formula  space group  system  theory  remark  result  experimental value
PdPt3Se3Te  Pm  -  DFT (PBEsol)  -  volume 22 Å3/atom  -
zirconium mononitride (ZrN)  P6_3/mmc  -0.5% uniaxial strain along [0001]  DFT (PBEsol)  -  density of electronic states g(E) within roughly 0.2 eV on either side of the Fermi level 0.257 states/eV per atom  -
TiTaSiGe  Pmmm  -2% biaxial strain in the (010) plane  WC  -  computed energy gap 0.0 eV  -
Co2Ni2Ru  R-3m  -  DFT (PBEsol)  not the ground state  magnetic moment per atom 0.8 μB/atom  -
Bi3TaO7  P-1  -  HSE06@PBE  -  computed lowest direct bandgap 3.716 eV  -
Ga2SbAs  P-4m2  +2.25% shear strain between [100] and [001]  DFT-LDA  -  strain energy 1.811 meV per atom; τ 1.036 GPa  -
indium monosulfide (InS)  C2/m  +3% biaxial strain in the (010) plane, other dimensions held  CHGNet 0.3.0+D3(BJ) (machine-learned potential)  doubtful: it relaxed to a cell whose proportions differ from the given one's by over 8%; without LO-TO splitting  ω_max(Γ) 176 cm-1  unstrained InS (Pnnm): highest zone-centre phonon 317.6 cm⁻¹ (single crystal, 300 K, Raman scattering)
CuBiCl4  Cmmm  -  rVV10+U  doubtful  electron effective mass 0.71 m_0  -
GaAs  P63/mmc  -  PBE+D3  -  bulk modulus 72 GPa  GaAs (cubic, F-43m): bulk modulus 75 GPa
emplectite CuBiS2  -  -  r2SCAN+D3(BJ)  -  computed energy gap 0.7 eV  band gap 1.65 eV
SnS2  -  sheet, +1% biaxial strain in its plane  DFT (PBE)  -  electron effective mass 0.39 m_0  -
YBiAlN3  Imm2  at 4 GPa  DFT (PBEsol)  -  a 3.218 Å; b lattice parameter 4.810 Å; unit-cell parameter c 10.00 Å; density 7.872 g/cm^3; average nearest-neighbor distance 2.184 Å; average distance from the Bi site to its 6 nearest neighbors 2.475 Å  -
zinc-blende indium(III) arsenide  -  -1.5% biaxial strain in the (001) plane  MACE-MPA-0 (machine-learned potential)  -  volume 29 Å3/atom  unstrained InAs (F-43m): volume 27.79 Å³/atom (diffraction)
Nb4VSe8  P6_3/mmc  at 2 GPa  r2SCAN meta-GGA  -  computed energy gap 0.0 eV  -
SrAl2ZrO6  R32  -  DFT (PBE)  -  volume 11 Å3/atom  -
In2V2O3S3  C2  spins alternating (010) planes  DFT (PBE)  -  density 4.647 g/cm^3; average nearest-neighbor distance 2.139 Å  -